Q: What does PBEsol give for Ti4MoTe4 [I4/m]?
A: The cell volume per atom is 20.5 Å³/atom.

Task: estimate the r2SCAN+rVV10 result for Pb15OsTe24 [P1].
Answer: cell volume per atom 33.4 Å³/atom

Task: estimate the r2SCAN+rVV10 result for CaBiO3 [R3].
Answer: cell volume per atom 14.7 Å³/atom

Q: What does r²SCAN give for KHf2(AsO4)3 [R-3c]?
A: The cell volume per atom is 16.1 Å³/atom.

Q: What does r²SCAN give for Th5PSe4 [I4/mmm]?
A: The cell volume per atom is 26.0 Å³/atom.

Q: What does r2SCAN+rVV10 give for Ti5Cu3 [P4/mmm]?
A: The cell volume per atom is 14.9 Å³/atom.

Task: estimate the r2SCAN+rVV10 result for Ce3BiTe2 [P-3m1].
Answer: cell volume per atom 33.8 Å³/atom

Task: estimate the r2SCAN+U result for In11TiMo12O48 [P1].
Answer: cell volume per atom 12.0 Å³/atom

Q: What does r²SCAN give for Mg2Ir5B2As [P4/mbm]?
A: The cell volume per atom is 13.1 Å³/atom.

Q: What does r²SCAN give for Hf3Zr5N8 [R-3m]?
A: The cell volume per atom is 11.9 Å³/atom.

Q: What does r2SCAN+rVV10 give for phosphorus(III) oxide (P4O6) [I-43m]?
A: The cell volume per atom is 18.1 Å³/atom.
When P4O6 (P21/m) is measured, the volume is 16.60 Å³/atom (diffraction).

Task: estimate the r²SCAN result for CuGePS [R3m].
Answer: cell volume per atom 18.7 Å³/atom

Task: estimate the r²SCAN result for PrPd3S4 [Pm-3n].
Answer: cell volume per atom 19.2 Å³/atom

Q: What does HSE06 give for tetragonal chalcocite (dicopper sulfide)?
A: The cell volume per atom is 15.1 Å³/atom.
Measurements on it find a volume of 15.02 Å³/atom (diffraction).

Q: What does r2SCAN+rVV10 give for MnNi4 [I4/m]?
A: The cell volume per atom is 11.0 Å³/atom.

Task: estimate the r²SCAN result for NpRu2Zn [P4/mmm].
Answer: cell volume per atom 15.9 Å³/atom